{"compound": "zinc-blende BP", "space_group": "F-43m", "method": "PET-OMAD-S (machine-learned potential)", "mean lattice thermal conductivity at 300 K [W/(m K)]": 448.6, "mean lattice thermal conductivity at 300 K with a single isotope of each element [W/(m K)]": 497.2, "experimental value": "thermal conductivity = 490 W/(m K)"}
{"compound": "hexagonal close-packed zinc", "method": "PBEsol", "lattice constant a [Å]": 2.635, "lattice constant c [Å]": 4.626, "density [g/cm³]": 7.805, "mean distance to the nearest neighbour [Å]": 2.635, "mean distance from Zn to its 12 nearest neighbours [Å]": 2.702, "experimental value": "a = 2.665, c = 4.947 Å (293 K), density = 7.1 g/cm³ (hcp, 298 K)"}
{"compound": "antifluorite potassium selenide", "space_group": "Fm-3m, cubic", "method": "PBE", "volume [Å³/atom]": 38.3, "experimental value": "volume = 37.69 Å³/atom (diffraction)"}
{"compound": "HfTiN2", "space_group": "P4/mmm", "method": "PBEsol", "volume [Å³/atom]": 10.4}
{"compound": "sodium azide", "space_group": "R-3m, rhombohedral", "system": "at p = 3 GPa", "method": "HSE06@PBE", "theoretical smallest direct gap [eV]": 5.667}
{"compound": "Al2InN3", "space_group": "P3m1, trigonal", "method": "PBEsol0", "theoretical smallest direct gap [eV]": 3.028}
{"compound": "GaIn2AsSb2", "space_group": "I-4m2, tetragonal", "method": "r²SCAN", "volume [Å³/atom]": 30.8}
{"compound": "HgNa2O2", "space_group": "I4/mmm, tetragonal", "system": "at p = 5 GPa", "method": "PBEsol", "volume [Å³/atom]": 14.1, "experimental value": "HgNa2O2 (I4/mmm) at ambient pressure: volume = 15.58 Å³/atom (diffraction)"}
{"compound": "rock-salt sodium fluoride", "method": "PBE", "volume [Å³/atom]": 13.0, "experimental value": "volume = 12.49 Å³/atom (341 K, diffraction)"}
{"compound": "Al3BP4", "space_group": "P-43m", "method": "PET-OMAD-S (machine-learned potential)", "bulk modulus [GPa]": 97}
{"compound": "Al3AsSb2", "space_group": "P3m1, trigonal", "method": "LAK", "hole mass (harmonic mean over directions) [m_e]": 0.219, "shear modulus (Hill average) [GPa]": 37.19, "Young's modulus (Hill average) [GPa]": 91.67, "elastic constant C11 [GPa]": 111.1, "elastic constant C12 [GPa]": 31.52}
{"compound": "layered lithium cobalt oxide", "method": "PBEsol", "remark": "without LO-TO splitting", "highest zone-center phonon [cm-1]": 587, "experimental value": "highest zone-centre phonon = 594 cm⁻¹ (powder, Raman mapping)"}
{"compound": "beta-cristobalite silica", "space_group": "I-42d, tetragonal", "system": "under biaxial strain of -4.5% in the (110) plane, other dimensions fixed", "method": "HSE06@PBE", "theoretical band gap [eV]": 8.10, "experimental value": "unstrained SiO2 (amorphous): band gap = 8.9 eV (approximate)"}
{"compound": "double perovskite barium magnesium tungstate", "space_group": "Fm-3m, cubic", "method": "r²SCAN", "electron effective mass [m_e]": 1.14}
{"compound": "TaZr2SbN4", "space_group": "P-6m2, hexagonal", "method": "PBE", "remark": "doubtful: it includes the strain energy of another functional's geometry", "formation energy [eV/atom]": -1.01}
{"compound": "ordered In0.5Sc0.5N", "space_group": "R3m, rhombohedral", "method": "PET-OMAD-S (machine-learned potential)", "formation energy [eV/atom]": -0.87}